Computed values

Q: What does r²SCAN+D3(BJ) give for beta-arsenic telluride (space group R-3m)?
A: The cell volume per atom is 28.0 Å^3/atom.
Measurements on As2Te3 (C2/m) find a volume of 28.45 Å³/atom (diffraction).

Q: What does r²SCAN+rVV10 give for Sn2GeS6 (space group R-3) (3 GPa)?
A: The cell volume per atom is 20.3 Å^3/atom.